DFT results

We ran r2SCAN+D4 on SbBO$_2$F$_2$ (P4bm) and found that its average volume per atom is 11 Å3/atom.

We ran r2SCAN+U+rVV10 on rhodochrosite (manganese carbonate) and found that its average volume per atom is 10 Å3/atom. As measured, MnCO3 (R-3c) has a volume of 10.29 Å³/atom (295 K, diffraction).

We ran DFT (r2SCAN) on Li$_3$SCl (R$\bar{3}$m) and found that its average volume per atom is 17 Å3/atom.

When L21 Fe$_2$NbAl is calculated with DFT (PBE), the average volume per atom is 13 Å3/atom.

When Na$_2$FeTeO$_6$ (P$\bar{3}$1c) is calculated with r2SCAN+U, the average volume per atom is 12 Å3/atom.

We ran DFT (r2SCAN) on Rb2AgF4 (Cmce) and found that its average volume per atom is 19 Å3/atom.

We ran r2SCAN+rVV10 on U(BH$_4$)$_4$ (I422) and found that its average volume per atom is 7 Å3/atom.

We ran r2SCAN+U on cobalt trifluoride (P$\bar{1}$) and found that its average volume per atom is 15 Å3/atom. As measured, CoF3 (R-3c) has a volume of 12.09 Å³/atom (diffraction).

We ran DFT (r2SCAN) on perovskite YTiO3 (Pnma) and found that its average volume per atom is 12 Å3/atom. Measurements on it find a volume of 11.47 Å³/atom (127 K, diffraction).

We ran DFT (PBE) on HfCu (P4/nmm) (no spin) and found that its average volume per atom is 17 Å3/atom.

When MgSnO$_2$(OH)$_2$ (P1) is calculated with r2SCAN+rVV10, the average volume per atom is 10 Å3/atom.

We ran r2SCAN+U on Ca5Fe3O12 (P-1) and found that its average volume per atom is 12 Å3/atom.